Calculated properties

Task: estimate the WC result for HfSi2O6 in C222 ((100)-plane biaxial strain: -0.8%).
Answer: V/N 16.8 Å³/atom

Task: estimate the DFT-PBE result for PbSi4Ge5 in Imm2.
Answer: V/N 24.5 Å³/atom

Q: What does MACE-MPA-0 (machine-learned potential) give for Cd3HgZnTe5 in Cm?
A: The V/N is 35.3 Å³/atom.

Q: What does DFT-r2SCAN give for GeHfO4 in P63mc?
A: The V/N is 25.1 Å³/atom.
In the lab, GeHfO4 (I41/a) shows a volume of 10.34 Å³/atom (diffraction).

Q: What does PET-OMat-S (machine-learned potential) give for NbVO4 in I41md (-4.5% uniaxial strain along [001])?
A: The V/N is 11.4 Å³/atom.

Q: What does MACE-MPA-0 (machine-learned potential) give for CdTiCo6C2 in P4/mmm?
A: The V/N is 10.8 Å³/atom.

Q: What does DFT-PBEsol give for Cd3MnTe4 in Pmm2?
A: The V/N is 32.9 Å³/atom.

Q: What does MACE-MPA-0+D3(BJ) (machine-learned potential) give for Sc2InAlO6 in R3 (R3 ordering, 77% unlike pairs)?
A: The V/N is 11.2 Å³/atom.

Task: estimate the DFT-PBEsol result for InAlO3 in R3c.
Answer: V/N 10.2 Å³/atom

Task: estimate the DFT (LDA) result for GaBP2 in P3m1.
Answer: V/N 15.5 Å³/atom

Q: What does DFT-PBEsol give for CuCd4P3 in P-6m2 (at 1 GPa)?
A: The V/N is 19.4 Å³/atom.

Task: estimate the GFN1-xTB (tight binding) result for SnSi7C8 in R3m.
Answer: V/N 11.5 Å³/atom

Q: What does DFT (LDA) give for silicon-XII?
A: The V/N is 17.4 Å³/atom.
As measured, Si (Fd-3m) has a volume of 20.02 Å³/atom (diffraction).

Q: What does DFT-r2SCAN give for hexagonal diplatinum silicide (at 5 GPa)?
A: The V/N is 14.2 Å³/atom.
As measured, Pt2Si (I4/mmm) at ambient pressure has a volume of 15.49 Å³/atom (diffraction).

Task: estimate the PET-OMat-S (machine-learned potential) result for YScTa2O8 in P2 (+1.5% biaxial strain in the (010) plane).
Answer: V/N 12.7 Å³/atom

Q: What does MACE-MPA-0 (machine-learned potential) give for Ag4InBi in P-6m2 (at 8 GPa)?
A: The V/N is 19.5 Å³/atom.

Q: What does MACE-MPA-0 (machine-learned potential) give for Zn2GaIn3O8 in R-3m?
A: The V/N is 12.6 Å³/atom.

Q: What does DFT-PBE give for ordered GaP0.5Sb0.5 in P3m1?
A: The V/N is 25.3 Å³/atom.

Task: estimate the DFT-PBEsol result for cubic Ag2O in Pn-3m.
Answer: V/N 17.3 Å³/atom
Measurements on it find a volume of 17.98 Å³/atom (diffraction).

Q: What does SevenNet-0 (machine-learned potential) give for NaAg2Br2I in P3m1 ((11-20)-plane biaxial strain: +3%)?
A: The V/N is 28.3 Å³/atom.

Q: What does DFT-PBE give for NbTiAl10 in P312?
A: The V/N is 16.3 Å³/atom.

Q: What does DFT-PBE give for fcc iron (remark: not the ground state)?
A: The V/N is 10.7 Å³/atom.
Experiment gives it a volume of 11.58 Å³/atom (diffraction).

Q: What does DFT-PBE give for Zn2HfSnN4 in Pc (at 16 GPa)?
A: The V/N is 12.6 Å³/atom.

Task: estimate the PET-OMat-S (machine-learned potential) result for CrMoO6 in P4/mmm.
Answer: V/N 13.4 Å³/atom